First-principles data

At the Boltzmann equation in r²SCAN+rVV10 level, MgAl₂SiP₄ [No. 121] (temperature: 300) shows an average κ_lat (r2SCAN+vdW, 300 K) of 43.5 W/mK, a lattice thermal conductivity along the least conductive direction at 300 K (BTE, r2SCAN) of 43.06 W/mK, a ratio of maximum to minimum directional lattice thermal conductivity at 300 K from the Boltzmann transport equation with the r2SCAN functional of 1.02, a r2SCAN Boltzmann-equation mean phonon linewidth relative to frequency at 300 K of 0.40 % and an off-diagonal fraction κ_OD/κ_L at 300 K (BTE, r2SCAN) of 0.37 %.
According to r2SCAN, Zr₈O₁₅(010) [No. 1] (remark: may be polar) has a surface energy per unit area of 1.33 J/m².
According to r2SCAN, LiYMgMoN₄ [No. 7] has a cell volume per atom of 13.6 Å^3/atom.
At the r2SCAN level, ReTc₂Si(110) [No. 123] shows a WF of 4.69 eV.
According to r2SCAN, CsTiMoO₄(AsO₄) [No. 143] has a formation enthalpy of -2.25 eV/atom.
At the r²SCAN, static, by perturbation theory level, NaBiP₂Se₆ [No. 4] shows a static powder d_eff of 18.70 pm/V and a max. static d_eff (all polarizations parallel) of 41.86 pm/V.
At the evGW0 from r²SCAN level, Ba₂SrTe₃ [No. 71] shows a lowest direct quasiparticle bandgap at the evGW₀ level of 3.71 eV.
According to r²SCAN, from the optical spectrum, Ti6Ge2N9 [P-3m1] has a Drude plasma energy ħω_p of 3.92 eV.
At the r²SCAN+rVV10 level, HfSeS [No. 11] shows a modulus of rigidity of 25 GPa and a modulus of elasticity of 61 GPa.
At the r2SCAN level, YNb5C6 [C2/m] shows a modulus of rigidity of 194 GPa and a modulus of elasticity of 471 GPa.
At the optB86b-vdW level, SrSe2 [P63/mmc] shows a cell volume per atom of 35.0 Å^3/atom.
According to phonons alone in r²SCAN, at 300 K, ErHg₂Cd [No. 225] has a r2SCAN electron mean free path at 300 K of 11.4 nm.
At the r2SCAN level, CsHg2AlTe4 [P3121] shows a cell volume per atom of 39.1 Å^3/atom.
At the HSE06 level, ZrPtCd₂ [No. 216] shows a net magnetization of 0.00 μ_B/atom.
According to revTPSS, TaW [No. 221] has a net magnetization of 0.00 μ_B/atom.
According to r²SCAN+U, K₂FeO₃ [No. 15] has a decomposition energy (negative if stable) of 13 meV atom⁻¹.
According to Boltzmann equation in PET-MAD, on a structure that the potential relaxed and DFT didn't, BaInTeI [No. 160] (temperature: 300) has an average phonon broadening relative to mode frequency at 300 K from the BTE with a machine-learning force field of 4.10 %.
According to r²SCAN+rVV10, CoHf₃Ti₃TaO₁₆ [No. 1] has a mass per unit volume of 7.79 g cm⁻³, a decomposition energy (negative if stable) of 48 meV atom⁻¹ and an atomisation energy per atom of 7.17 eV/atom.
At the PBEsol level, gallium(101) [No. 58] shows a WF of 4.22 eV. Measurements on Ga (Cmce) find a work function of 4.36 eV.
According to r2SCAN, Ti₃Mo₄C₇ [No. 166] has a logarithmic average phonon frequency ω_log in r2SCAN of 42.6 meV and a λ_ep⟨(ħω)²⟩ with the r²SCAN functional of 622 meV².
At the r²SCAN+U level, TiV₂O₇ [No. 33] shows a cell volume per atom of 15.5 Å^3/atom.
According to HSE06, K₃In₃Si₂₀ [No. 223] has a calculated direct band gap of 1.13 eV.
According to Boltzmann equation in r²SCAN+rVV10, Cs3AlSb2 [P21/c] (temperature: 300) has an average κ_lat (r2SCAN+vdW, 300 K) of 0.28 W/mK, a lattice thermal conductivity along the least conductive direction at 300 K (BTE, r2SCAN) of 0.25 W/mK, a ratio of maximum to minimum directional lattice thermal conductivity at 300 K from the Boltzmann transport equation with the r2SCAN functional of 1.28, a r2SCAN Boltzmann-equation mean phonon linewidth relative to frequency at 300 K of 4.96 % and an off-diagonal fraction κ_OD/κ_L at 300 K (BTE, r2SCAN) of 39.46 %.
According to r2SCAN, TaAlC₂ [No. 122] has a K_0 of 178 GPa.
According to r2SCAN, iron disilicide(100) [No. 123] has a WF of 4.46 eV. Experiment gives FeSi2 (Cmce) a work function of 4.7 eV (film, ultraviolet photoelectron spectroscopy).
At the HSE06+D3 level, Be₃I₄Br₂ [No. 33] shows a cell volume per atom of 28.3 Å^3/atom.
At the r²SCANh level, TiTaO₃N [No. 4] (remark: without LO-TO splitting) shows a top zone-centre optical mode of 939 1/cm.
According to r2SCAN, Cr₂O₄F [No. 85] has a mass per unit volume of 3.83 g cm⁻³, a decomposition energy (negative if stable) of 17 meV atom⁻¹ and an atomisation energy per atom of 4.91 eV/atom.
At the HSE06 level, MgPtTeO₆ [No. 102] shows a formation enthalpy of -1.25 eV/atom.
According to r²SCAN, quasi-harmonic to first order, ScIr(BO3)2 [R-3] has a r²SCAN orientation-averaged coefficient of linear thermal expansion at 300 K of 3.9 10⁻⁶/K, a r2SCAN average linear TEC in the range 300–1000 K of 5.3 10⁻⁶/K, an average Grüneisen parameter at 300 K (r2SCAN) of 0.84 and a r2SCAN thermal pressure coefficient at 300 K of 2.20 MPa/K.
According to r²SCAN+U, MnTaNbO₆ [No. 18] has a calculated direct band gap of 2.77 eV and a calculated E_g (with SOC) of 2.72 eV.
At the r2SCAN level, Zr2TiCu3 [P63/mmc] shows a net magnetization of 0.00 μ_B/atom.